According to GGA-PBEsol, tetragonal Ba3Ir4NaTa4 (I4mm, #107) has a density of states within about 0.4 eV of the Fermi level of 0.785 states/eV per atom. According to PET-OMAD-S (machine-learned potential), YCo (Cmcm) has a volume of 19.2 Å³ per atom. According to r²SCAN, BiMnF6 (R-3) has a density of states within about 0.2 eV of the Fermi level of 0.414 states/eV per atom, a spin polarisation near the Fermi level of 100 % and a largest spin moment on one atom of 3.790 μB. According to GGA-PBEsol, trigonal BeCd3Mg2Te6 (P3m1, #156) has an elastic constant C13 of 29.17 GPa, an elastic constant C33 of 74.57 GPa, an elastic constant C44 of 12.04 GPa, a Poisson's ratio (Hill average) of 0.349, a longitudinal speed of sound in a polycrystal of 3.453 km/s and a transverse speed of sound in a polycrystal of 1.663 km/s. According to r²SCAN, orthorhombic AgCaSb (Pnma, #62) has an onset of strong absorption (10 per μm) of 1.604 eV, a reflectance at 589 nm of 45.27 %, a refractive index at 589 nm of 4.588, an extinction coefficient at 589 nm of 1.520, a refractive index at 193 nm of 1.340 and an extinction coefficient at 193 nm of 1.653. According to AK13, monoclinic Ca2MnO6Sb (C2/m, #12) ([001]–[010] shear strain: +3.6%) (remark: not the ground state) has a calculated band gap of 0.80 eV. At the r²SCAN level, Ni5Cu3 (Cmmm) shows a volume of 10.8 Å³ per atom. At the WC level, monoclinic Cu2SeTe2 (C2/m, #12) shows a density of states within about 0.2 eV of the Fermi level of 0.543 states/eV per atom. At the HSE06+D3 level, monoclinic C4H8N2O4 (C2/m, #12) ([100]–[010] shear strain: +2.4%) shows a calculated smallest direct gap of 4.582 eV, an energy relative to the unstrained cell of 0.179 meV/atom and a shear stress of 0.277 GPa. At the HSE level, rhombohedral Al6As3GaP4 (R3m, #160) (-0.8% biaxial strain parallel to (0001)) shows a calculated band gap of 1.71 eV. According to GGA-PBEsol, BeCu2GeSe4 (I-42m) has a volume of 20.0 Å³ per atom. According to Buckingham (force field), anatase (O2Ti) (-2% biaxial strain parallel to (001)) has a volume of 11.1 Å³ per atom. In the lab, unstrained O2Ti (I41/amd) shows a volume of 11.35 Å³/atom (298 K, diffraction). According to r²SCAN, AgFe2SbTe4 (Aem2) (+2.4% biaxial strain in the (001) plane) (remark: doubtful: it relaxed to a cell whose proportions differ from the given one's by over 8%) has a net moment of 0.01 μB per atom. According to HSE, tetragonal Ru4Ta3Ti (I4/mmm, #139) has a calculated band gap of 0.00 eV. According to SevenNet-0 (machine-learned potential), rhombohedral InNSc2 (R-3m, #166) (uniaxial [0001] strain of -1%) has an energy relative to the unstrained cell of 0.721 meV/atom and a uniaxial stress, positive in tension of -1.315 GPa. According to mBEEF, tetragonal Pd8Sc (I4/mmm, #139) has a volume of 15.1 Å³ per atom. According to SOGGA, cubic GaRh2Zr (Fm-3m, #225) has a density of states within about 0.2 eV of the Fermi level of 0.830 states/eV per atom and a mean Fermi velocity of 3.010 10⁵ m/s. According to GGA-PBEsol, hexagonal Pd3V (P6_3/mmc, #194) (+1.5% biaxial strain parallel to (0001)) has a density of states within about 0.2 eV of the Fermi level of 0.859 states/eV per atom, a spin polarisation near the Fermi level of 66.89 %, a largest spin moment on one atom of 0.985 μB, a magnetocrystalline anisotropy (positive for an easy axis) of -0.116 meV/atom, a magnetocrystalline anisotropy per volume (positive for an easy axis) of -1.295 MJ/m³ and an orbital moment of the most magnetic element of -0.002 μB. At the GGA-PBEsol level, BaMg2La (Fm-3m) shows a density of 3.974 g/cm³, a mean distance to the nearest neighbour of 3.532 Å, a lattice constant a of 8.158 Å and a mean distance from the Ba site to its 8 nearest neighbours of 3.532 Å. According to r²SCAN, monoclinic Nb4O12PbSr (P2/m, #10) (keeping the BaSrNb4O12 lattice) has a mean electron mass of 0.95 electron masses. At the SCAN+rVV10 level, orthorhombic Al2Ru3Si (Cmmm, #65) (+1.5% biaxial strain parallel to (100)) shows a calculated band gap of 0.00 eV. According to HSE, cubic BaBiNaO6Ti (F-43m, #216) (-1% biaxial strain parallel to (001)) (remark: doubtful: two programs disagree under PBEsol) has a calculated band gap of 2.46 eV. According to r²SCAN, Te2SeSO8 (Cm) (+1% uniaxial strain along [010]) has a volume of 15.3 Å³ per atom. According to SOGGA, monoclinic P6PdSr (C2/m, #12) has an energy of formation of -0.39 eV per atom. According to GGA-PBEsol, monoclinic Pb2S4SnZn (C2/m, #12) has an energy of formation of -0.49 eV per atom. At the HSE level, monoclinic CdPb3Sn2Te6 (C2/m, #12) (external pressure of 1 GPa) shows a calculated band gap of 0.34 eV. According to r²SCAN, orthorhombic GeLi2S4Zn (Aem2, #39) (remark: doubtful: it includes the strain energy of another functional's geometry) has an energy of formation of -1.05 eV per atom. According to HSE, tetragonal Fe3Ni12Pd (P4/mmm, #123) has an energy of formation of -0.20 eV per atom. According to r²SCAN, cubic Co4IrTi (F-43m, #216) (remark: doubtful) has a net moment of 1.16 μB per atom. At the HSE12s level, monoclinic MgO10P2V2 (C2/m, #12) (uniaxial [010] strain of +2%) shows a largest spin moment on one atom of 1.078 μB. According to r2SCAN+D3(BJ), trigonal I2SeSr2 (P-3m1, #164) has a hole mass (harmonic mean over directions) of 0.719 m_e and a median energy of the optical transitions of 7.083 eV. At the HSE level, monoclinic Gd3O3Sb (C2/m, #12) (remark: not the ground state) shows a largest spin moment on one atom of 6.933 μB.